Simulation summary

According to DFT-PBE, HfPbBa2O6 in P4/mmm has a lowest optical phonon frequency at Γ (imaginary shown as negative) of 18.69 cm-1.

According to DFT-PBE, Ga3PO7 in R3m (+3% biaxial strain parallel to (0001)) has a volume per atom of 11.9 Å³ per atom. In the lab, unstrained Ga3PO7 (R3m) shows a volume of 10.98 Å³/atom (293 K, diffraction).